First-principles data

crystal & space group & case & method & result & experiment \\
\hline
ZnSnO₂ & No. 36 & - & r2SCAN+rVV10 & bulk modulus 45 GPa & - \\
PbTh₃O₈ & No. 125 & wavelength: 248, thickness: 2000, diameter: 80, bias: 5, gap: HSE06, bands: semilocal & HSE06, with r2SCAN's spin-orbit correction & theoretical band gap in the photodiode 3.62 eV & - \\
MgCdTeSe & No. 160 & - & r2SCAN+rVV10 & shear modulus 15 GPa; Young's modulus 40 GPa & - \\
CdSiP₂ & No. 29 & - & HSEsol & theoretical band gap 2.14 eV & CdSiP2 (I-42d): band gap = 2.2 eV \\
In₂S₃ & No. 167 & - & r2SCAN+rVV10 & volume 22.1 Å³ per atom & volume = 21.83 Å³/atom (diffraction) \\
Ta₂B₂As & No. 166 & - & vdW-DF3-opt2 & volume 12.4 Å³ per atom & - \\
Ge4Se3S & R3m & - & r²SCAN & volume 23.2 Å³ per atom & - \\
SnS₂ & No. 122 & - & HSE06+D3 & volume 25.8 Å³ per atom & - \\
Cs₂Cd₃Te₄ & No. 72 & - & HSE06 & theoretical least direct gap 2.45 eV & band gap = 2.45 eV (single crystal, direct, undoped) \\
Mn₆Fe₇ & No. 166 & - & r2SCAN+DMFT at 600 K with a fixed double counting, paramagnetic, with an assumed rate for phonons & resistivity at 600 K by DMFT 112 μΩ cm; paramagnet's Seebeck coefficient at 600 K by DMFT -6 μV/K & - \\
Sr₃Cu₂₆O₁₆ & No. 155 & - & r2SCAN+U & volume 14.3 Å³ per atom & - \\
MgCdZn₂Te₄ & No. 160 & carriers: both & HSE06 with spin-orbit coupling where it matters, averaged at 300 K, over all directions & mean hole mass in HSE06 0.42 mₑ & - \\